Computed values

Experiment gives NTi2 (I41/amd) a volume of 12.58 Å³/atom (diffraction). Within DFT-r2SCAN, delta′-NTi2 is found to have an atomic volume of 12.6 A^3/atom.
The (11-20) surface of 2H delafossite AlCuO2 (7.1 Å thick film) was studied in WC, where its ionization energy equals 4.89 eV.
The (0 1 0) surface of BiBrCdS2 (C2/m) (6.0 Å thick film) was studied in DFT (LDA), where its electron affinity equals 4.94 eV.
In2N5Sc3 (C2/m) was studied in PET-OMAD-S (machine-learned potential), where its min. optical phonon freq. at Γ (imag. as negative) equals 116.2 cm-1.